First-principles data

Crystal, Symmetry, System, Method, Atomic volume [Å^3/atom], lab value
Nb5C4N, R-3m, at 2.5 GPa, PBEsol, 10.8, -
monoclinic BiSe2, #12, +1.5% biaxial strain parallel to (001), GFN1-xTB (tight binding), 24.0, -
monoclinic Ga2ScAlO6, #12, -, PBEsol, 10.1, -
trigonal Hg2MgSeTe2, #156, -, LDA, 30.7, -
tetragonal MgAu4P2, #136, -, MACE-MPA-0 (machine-learned potential), 19.1, -
CF4 phase II, -, at 4 gigapascals, PET-OMAD-S+D3(BJ) (machine-learned potential), 10.4, CF4 (C2/c) at ambient pressure: volume 13.32 Å³/atom (diffraction)
Te, Pm-3m, at 3 GPa, HSE06, 30.1, Te (P3121) at ambient pressure: volume 34.00 Å³/atom (diffraction)
1T-NbSe2, #164, under uniaxial strain of +1.2% in the [1-100] direction, rVV10, 22.8, unstrained NbSe2 (P-6m2): volume 21.56 Å³/atom (diffraction)
monoclinic LaRuMnSi2, #5, -, PBEsol, 17.0, -
tetragonal Mn2FeIr2CoAl2, #115, -, PET-OMat-S (machine-learned potential), 12.7, -
rhombohedral LuGaB2O6, #148, +3% biaxial strain parallel to (0001), r2SCAN, 10.2, -
Ca6SnSiO2, P4/mmm, -1.2% biaxial strain in the (110) plane, SOGGA11, 23.0, -